Simulation summary

Task: estimate the GFN1-xTB (tight binding) result for InAl3P2As2 in Amm2.
Answer: volume per atom 23 Å³ per atom

Task: estimate the AM05 result for a neutral Cl vacancy in RbCdInCl₆ in P312 (27-atom cell, chemical potentials of the pure elements) (remark: doubtful: it includes the strain energy of another functional's geometry).
Answer: formation energy E_f 2.7 eV

Task: estimate the vdW-DF-C09 result for the LaFeCoB₂ (100) surface in I4̄m2 (5.4 Å thick film).
Answer: WF 3.7 eV

Task: estimate the MS-B86bl result for the neutral B interstitial in Sr₃Au₉Ag₂ in C2/m (supercell size: 28 atoms).
Answer: D(E) averaged from about 0.4 eV below to about 0.4 eV above E_F 0.320 states/eV per atom

As measured, KAuSe2 (P4/mbm) has a = 7.699, c = 3.665 Å (diffraction).
Q: What does r2SCAN give for KAuSe₂ in P4/mbm?
A: The cell length a is 7.777 angstrom and the c lattice constant is 3.694 angstrom.

Task: estimate the r2SCAN result for BiIn₂GaS₆ in P2₁/m.
Answer: formation energy -0.7 eV atom⁻¹

Task: estimate the SevenNet-l3i5 (machine-learned potential) result for Sc substituting for Co in Co2B in I4/mcm (1 in 16).
Answer: energy of substitution -0.4 eV

Q: What does r2SCAN+SOC give for the HfAu₅ (100) surface in C2/m (4.4 Å thick film)?
A: The WF is 4.8 eV.

Task: estimate the r2SCAN result for IrCo₂NiGa₄ in R3̄m.
Answer: volume per atom 12 Å³ per atom

Q: What does PBEsol give for LiNi₂Cu₉ in P3̄m1?
A: The bulk modulus K is 158 GPa.

Task: estimate the PBEsol result for a Ga-for-Ge substitution (site 1 of 7) in Sn₅Ge₇ in P3m1 (1/21 substitution) (remark: doubtful).
Answer: energy of substitution 0.0 eV

Q: What does PBEsol give for a neutral Ti-on-Nb antisite in K3TiNb2O9 in P-3m1 (30-atom cell)?
A: The D(E) averaged from about 0.4 eV below to about 0.4 eV above E_F is 0.445 states/eV per atom.